Calculated properties

At the PBEsol level, Cs2TiCl4Br2 (space group C2/m) shows a wavenumber of the lowest-lying optical phonon at the Brillouin zone centre (negative if imaginary) of 35.57 cm-1, a mean high-frequency relative permittivity of 3.735 and a n_avg (long-wavelength limit, mean over directions) of 1.933.
According to PBEsol, KInC2O6 (space group R-3) has a wavenumber of the lowest-lying optical phonon at the Brillouin zone centre (negative if imaginary) of 105.0 cm-1, a mean high-frequency relative permittivity of 2.793, a n_avg (long-wavelength limit, mean over directions) of 1.671 and a Δn (n_e − n_o) of -0.257.
At the WC level, BaSrZnAg (space group F-43m) shows a wavenumber of the lowest-lying optical phonon at the Brillouin zone centre (negative if imaginary) of 57.61 cm-1.
According to r2SCAN, wurtzite-stannite Cu2CdSiSe4 (+2% uniaxial strain along [010]) has a wavenumber of the lowest-lying optical phonon at the Brillouin zone centre (negative if imaginary) of 41.54 cm-1.
According to PBEsol, RbInSe (space group Cmcm) (+2% uniaxial strain along [010], other dimensions held) has a wavenumber of the lowest-lying optical phonon at the Brillouin zone centre (negative if imaginary) of 42.43 cm-1.
According to PBEsol, scheelite-type barium tungstate (at 4.5 GPa) has a wavenumber of the lowest-lying optical phonon at the Brillouin zone centre (negative if imaginary) of 54.08 cm-1, a mean high-frequency relative permittivity of 3.736, a n_avg (long-wavelength limit, mean over directions) of 1.933 and a Δn (n_e − n_o) of 0.007. Experimentally, BaWO4 (I41/a) at ambient pressure has a refractive index of 1.84.
According to HSE06, ZrTaMo2Ge2 (space group P4mm) has a wavenumber of the lowest-lying optical phonon at the Brillouin zone centre (negative if imaginary) of 91.42 cm-1.
According to PBEsol, Be2ZnAs2 (space group P3m1) has a wavenumber of the lowest-lying optical phonon at the Brillouin zone centre (negative if imaginary) of 30.82 cm-1.
At the PBE0-1/3 level, ordered Si0.5Ge0.5 (space group P6_3mc) (+1% biaxial strain in the (10-10) plane) shows a wavenumber of the lowest-lying optical phonon at the Brillouin zone centre (negative if imaginary) of 70.84 cm-1.
At the LDA level, NiAlGe (space group F-43m) (at 8 GPa) shows a wavenumber of the lowest-lying optical phonon at the Brillouin zone centre (negative if imaginary) of 235.2 cm-1.
According to HISS, IrNiIn4 (space group P4/mmm) has a wavenumber of the lowest-lying optical phonon at the Brillouin zone centre (negative if imaginary) of 87.35 cm-1.
At the HSE06 level, B4N2AsP (space group Pm) shows a wavenumber of the lowest-lying optical phonon at the Brillouin zone centre (negative if imaginary) of 172.2 cm-1.
At the PBEsol level, ordered PtTa0.75Nb0.25 (space group I4/mmm) (on the lattice of Pt4NbV3) shows a wavenumber of the lowest-lying optical phonon at the Brillouin zone centre (negative if imaginary) of 99.82 cm-1.
According to HSE06, W2GaC (space group P6_3/mmc) (at 1.5 GPa) has a wavenumber of the lowest-lying optical phonon at the Brillouin zone centre (negative if imaginary) of 60.98 cm-1.
At the rVV10 level, SbBr3 (antimony tribromide) (space group P-1) shows a wavenumber of the lowest-lying optical phonon at the Brillouin zone centre (negative if imaginary) of 22.64 cm-1.
According to BEEF-vdW, BaSi2 (barium disilicide) (space group P6/mmm) (+1% uniaxial strain along [11-20], other dimensions held) has a wavenumber of the lowest-lying optical phonon at the Brillouin zone centre (negative if imaginary) of -77.16 cm-1.
According to r2SCAN, MnZrF6 (space group R-3) (on the lattice of MnVF6) has a wavenumber of the lowest-lying optical phonon at the Brillouin zone centre (negative if imaginary) of 94.67 cm-1.
At the r2SCAN+D3(BJ) level, LaFBrI (space group R3m) shows a wavenumber of the lowest-lying optical phonon at the Brillouin zone centre (negative if imaginary) of 75.92 cm-1.
According to PBEsol, FeZn2Cu (space group P4/mmm) has a wavenumber of the lowest-lying optical phonon at the Brillouin zone centre (negative if imaginary) of 122.5 cm-1.
At the r2SCAN level, BaSeBr (space group Immm) (on the lattice of BaSeI) shows a wavenumber of the lowest-lying optical phonon at the Brillouin zone centre (negative if imaginary) of 30.26 cm-1, a mean high-frequency relative permittivity of 3.269 and a n_avg (long-wavelength limit, mean over directions) of 1.808.
At the PET-MAD-S 1.6 (machine-learned potential) level, BaSrSbCl (space group R3m) shows a wavenumber of the lowest-lying optical phonon at the Brillouin zone centre (negative if imaginary) of 68.40 cm-1.
According to PET-OMat-S (machine-learned potential), stannite-type CZTS (+2.25% uniaxial strain along [100], other dimensions held) has a wavenumber of the lowest-lying optical phonon at the Brillouin zone centre (negative if imaginary) of 72.26 cm-1.
At the PBEsol level, EuIrCuZn (space group R3m) shows a wavenumber of the lowest-lying optical phonon at the Brillouin zone centre (negative if imaginary) of 69.39 cm-1.
According to optB88-vdW, hexagonal molybdenum phosphide has a wavenumber of the lowest-lying optical phonon at the Brillouin zone centre (negative if imaginary) of 380.9 cm-1.